MgO (Fm-3m), +1.6% biaxial strain in the (001) plane; DFT (PBEsol) (remark: without LO-TO splitting); highest Γ-point phonon frequency: 429 cm-1; vs measured: unstrained MgO (rocksalt, Fm-3m): highest zone-centre phonon = 401 cm⁻¹ (powder, IR absorption)
HgIn (R3̄m, rhombohedral), (0001) in-plane biaxial strain of -1.2%; DFT (PBEsol) (remark: without LO-TO splitting); highest Γ-point phonon frequency: 132 cm-1